Computed values

Crystal	Space group	System	Method	Result	expt.
B3PAsSb	P3m1	-	PET-MAD-S 1.6 (machine-learned potential)	atomic volume 14 Å^3/atom	-
BaScGeF	P4/nmm	+2% biaxial strain parallel to (110), zero out-of-plane strain	r²SCAN	lowest zone-centre optic mode frequency (negative when imaginary) 42.87 1/cm	-
C54 TiSi2	-	+0.8% (100) biaxial strain	r²SCAN	atomic volume 14 Å^3/atom	unstrained TiSi2 (Fddd): volume 14.14 Å³/atom (diffraction)
HfTi2MoN4	P3m1	-	HISS	DOS within ~0.2 eV of E_F 0.374 states/eV per atom	-
RuAl5	P-62m	-	MS1	atomic volume 15 Å^3/atom	-
CdRhF6	R-3	-	HSE06	atomic volume 15 Å^3/atom	-
Sr4SeTe3	Cmmm	-	PBEsol	static relative permittivity 12	-
LiCd2GaS4	I-42m	-1.5% (001) biaxial strain	HSE03	atomic volume 23 Å^3/atom	-